We ran mBEEF on orthorhombic Sr2Au2ZnSi5 [#38] (-1% strain applied along the [100] axis) and found that its density of electronic states g(E) within roughly 0.2 eV on either side of the Fermi level is 0.360 states/eV per atom, its strain-induced change in total energy is 0.618 meV per atom and its uniaxial stress σ (positive in tension) is -0.863 GPa.

When monoclinic PbSn5Se6 [#12] ([001]–[010] shear strain: +1.2%) is calculated with GGA-PBEsol, the strain-induced change in total energy is 0.405 meV per atom and the tangential stress is 0.406 GPa.

When tetragonal Fe4Al3 [#139] (+3% strain applied along the [001] axis) is calculated with r²SCAN, the softest optical mode frequency at q = 0 (negative if unstable) is 129.0 cm-1.

When unstrained SiO2 (amorphous) is measured, the band gap is 8.9 eV (approximate). We ran DFT-LDA on orthorhombic SiO2 [#20] ([100]–[010] shear strain: +3.6%) and found that its calculated band-gap energy is 5.49 eV.

When Ga5P2AsBi2 [C2] is calculated with GGA-PBEsol, the bulk modulus B is 60 GPa.

Experiment gives unstrained Bi2Se2Te (R-3m) a volume of 29.43 Å³/atom (diffraction). We ran HSE06+D3(BJ) on skippenite (Bi2Se2Te) [#166] ((0001)-plane biaxial strain: +0.75%) and found that its volume per atom is 29.1 Å³/atom.

When MgCdGe2As4 [I-4] is calculated with DFT-LDA (remark: doubtful: it includes the strain energy of another functional's geometry), the formation enthalpy is -0.14 eV atom⁻¹.

When triclinic Hf2NbV5S12 [#1] ((001)-plane biaxial strain: +2.4%) is calculated with r²SCAN, the softest optical mode frequency at q = 0 (negative if unstable) is 65.51 cm-1.

When monoclinic Li3PTeSe3 [#8] is calculated with r²SCAN, the d_min(Te–first shell) is 2.461 Å and the distance from tellurium to the furthest atom in its first coordination sphere is 2.955 Å.

When wurtsalt ZnZrN2 [P3m1] (at 2.5 GPa) is calculated with WC, the volume per atom is 11.9 Å³/atom.

When trigonal BaLaSn2Ge2 [#164] is calculated with r²SCAN, the out-of-plane (c-axis) ρλ product is 71.47 10⁻¹⁶ Ω m².

When TiCu2Al [Fm-3m] (+1.6% biaxial strain in the (001) plane) is calculated with optB88-vdW, the softest optical mode frequency at q = 0 (negative if unstable) is 134.1 cm-1.